compound	symmetry	system	theory	remark	result	experiment
orthorhombic NiGe	Pnma	+3% uniaxial strain along [010], other dimensions held	DFT (r2SCAN)	-	mean distance to the closest neighbouring atom 2.338 Å; shortest Ni–X distance (X in the first shell) 2.338 Å; longest Ni bond length in the first coordination shell 2.888 Å	-
tetragonal Ba2IrO4	I4/mmm	-0.5% [110] uniaxial strain	MACE-MPA-0 (machine-learned potential)	without LO-TO splitting	highest-frequency Γ mode without LO–TO splitting 486 cm^-1	-
TaNbCo3Ni	R3m	-	DFT (r2SCAN)	-	average DOS within approximately ±0.2 eV of the Fermi level 1.250 states/eV per atom	-
tetragonal Rb2MgCl4	I4/mmm	-	r²SCAN+D3(BJ)-ATM	-	calculated band gap 5.73 eV	-
monoclinic SnBr2	C2/m	at p = 8 GPa	DFT (LDA)	-	mean atomic volume 24.4 Å³/atom	-
orthorhombic BaZnO2	Cmcm	(001)-plane biaxial strain: -0.5%	DFT (LDA)	-	energy relative to the unstrained structure 0.671 meV per atom; half-trace of the in-plane stress tensor (compression negative) -1.285 GPa	-
tetragonal Hf2GeN4	I-42d	-2.4% [001] uniaxial strain	r²SCAN+D3(BJ)-ATM+SOC	-	calculated direct band gap 2.010 eV	-
tetragonal Ta3W2Mo	P4/mmm	-	DFT (r2SCAN)	-	E_f -0.13 eV per atom	-
half-Heusler HfRhBi	-	-	DFT (r2SCAN)	-	mass per unit volume 12.55 g/cm^3; mean distance to the closest neighbouring atom 2.762 Å; lattice parameter a 6.379 Å; average nearest-neighbor distance at the 4-coordinate Bi site 2.762 Å	-
monoclinic KH2N	Cm	-	hybrid DFT (HSE06)	-	mean atomic volume 14.2 Å³/atom	KH2N (P21/m): volume = 13.86 Å³/atom (diffraction)
TiSi5C6	P3m1	-	PET-OMat-S (machine-learned potential)	-	bulk modulus B 195 GPa	-
tetragonal CaCu2SiS4	I-42m	+1.6% [100] uniaxial strain	r²SCAN+D3(BJ)	-	energy relative to the unstrained structure 0.662 meV per atom; σ (uniaxial, tension positive) 0.703 GPa	-
full-Heusler Co2FeAl	-	(001)-plane biaxial strain: -3%	SevenNet-0 (machine-learned potential)	-	mean atomic volume 11.4 Å³/atom	-
monoclinic Li2CdThTe4	P2/m	-	hybrid DFT (HSE06)	-	calculated band gap 1.31 eV	-
monoclinic InAl4GaN6	Cm	-	DFT (PBEsol)	-	average electron effective mass 0.26 mₑ	-
Fe3O4	Fd-3m	-	DFT (PBEsol)	doubtful: the run may have ended in a false, metastable or unconverged electronic or spin state	mean atomic volume 9.3 Å³/atom	volume = 10.56 Å³/atom (diffraction)